Calculated properties

Within r2SCAN+D4, HfGeTe4 (space group Cmc21) is found to have a mean atomic volume of 30 Å3/atom. When it is measured, the volume is 29.03 Å³/atom (290 K, diffraction).
rutile TaO$_{2}$ (space group P4$_{2}$/mnm, No. 136) was studied in r2SCAN meta-GGA, where its mean atomic volume equals 12 Å3/atom. Experiment gives TaO2 (I41/a) a volume of 11.31 Å³/atom (diffraction).
Lu$_{6}$MoSb$_{2}$ (space group P$\bar{6}$2m, No. 189) was studied in r2SCAN meta-GGA, where its mean atomic volume equals 26 Å3/atom. In experiments on it, the volume is 25.83 Å³/atom (diffraction).
Fe$_{7}$Ir (space group Im$\bar{3}$m, No. 229) was studied in r2SCAN meta-GGA, where its mean atomic volume equals 12 Å3/atom.
Within r2SCAN meta-GGA, Hf2AlN MAX phase (space group P63/mmc) is found to have a mean atomic volume of 16 Å3/atom.
Lu$_{3}$ScO$_{6}$ (space group R$\bar{3}$, No. 148) was studied in r2SCAN meta-GGA, where its mean atomic volume equals 13 Å3/atom.
uklonskovite (NaMg(SO$_{4}$)F·2H$_{2}$O) was studied in HSE06 hybrid DFT, where its mean atomic volume equals 10 Å3/atom. When it is measured, the volume is 9.78 Å³/atom (diffraction).
half-Heusler FeTiTe was studied in r2SCAN meta-GGA, where its mean atomic volume equals 17 Å3/atom.
garnet-type Co$_{3}$Al$_{2}$Si$_{3}$O$_{12}$ was studied in r2SCAN+U, where its mean atomic volume equals 9 Å3/atom. In experiments on it, the volume is 9.40 Å³/atom (diffraction).
ordered Cu$_{3}$Ta$_{0.5}$Nb$_{0.5}$S$_{4}$ (space group P$\bar{4}$m2, No. 115) was studied in HSE06 hybrid DFT, where its mean atomic volume equals 22 Å3/atom.
Within r2SCAN meta-GGA, Ti$_{3}$InH (space group Pm$\bar{3}$m, No. 221) is found to have a mean atomic volume of 15 Å3/atom.
ordered CdTe$_{0.25}$Se$_{0.75}$ (space group I$\bar{4}$2m, No. 121) was studied in r2SCAN+rVV10, where its mean atomic volume equals 30 Å3/atom.